HSE06 run on Sb4BNAs4 (space group I-4, tetragonal) finished: energy of formation = 0.3 eV per atom
PBEsol run on Ba2AlBiO6 (space group Fm-3m, cubic) (remark: without LO-TO splitting) finished: top optical phonon = 676 cm⁻¹
SevenNet-0 (machine-learned potential) run on ScIn3 (space group Fm-3m, cubic) finished: volume = 24 Å³ per atom [experiment: ScIn3 (Pm-3m): volume 22.18 Å³/atom (diffraction)]
r2SCAN run on Cs2Ag2ThS4 (space group C2/m, monoclinic) finished: mean distance from the Cs site to its 11 nearest neighbours = 3.737 Å
SCAN+rVV10 run on TaTiHf4Si4 (space group P4/m, tetragonal) finished: energy of formation = -0.8 eV per atom
HSE06 run on CaCu4In (space group F-43m, cubic), under uniaxial strain of +1.5% in the [001] direction finished: lowest optical phonon at the zone centre (negative if imaginary) = 95.92 cm⁻¹
r2SCAN run on NbCuRhAl (space group P4mm, tetragonal) finished: volume = 14 Å³ per atom
PET-MAD-S 1.6 (machine-learned potential) run on Rb2CdZnF6 (space group Fm-3m, cubic) finished: volume = 15 Å³ per atom
PBEsol run on silver antimony ditelluride (space group Pnma, orthorhombic) (remark: without LO-TO splitting) finished: top optical phonon = 168 cm⁻¹
rSCAN run on ZrV2N (space group P4/nmm, tetragonal), same cell size and shape as ZrTa2N finished: calculated band gap = 0.0 eV
AM05 run on BaAu3Si (space group I4mm, tetragonal) finished: energy of formation = -0.5 eV per atom
r2SCAN run on alpha′-Ag3In (space group Pm-3m, cubic), under uniaxial strain of +1% in the [111] direction (remark: doubtful: the k-mesh, or the interpolation on it, may be too coarse) finished: lowest optical phonon at the zone centre (negative if imaginary) = 88.34 cm⁻¹
PBEsol run on YScO4 (space group Cm), +2% biaxial strain in the (010) plane finished: static permittivity = 14
LDA run on GaBAsSb (space group Pmm2, orthorhombic), at p = 6 GPa finished: calculated band gap = 0.0 eV
MS0 run on TaNi6Sn (space group P4/mmm, tetragonal) finished: density of states within about 0.2 eV of the Fermi level = 0.568 states/eV per atom
HSE06 run on strontium indium oxide (space group Fd-3m, cubic) (remark: doubtful: it includes the strain energy of another functional's geometry) finished: energy of formation = -2.0 eV per atom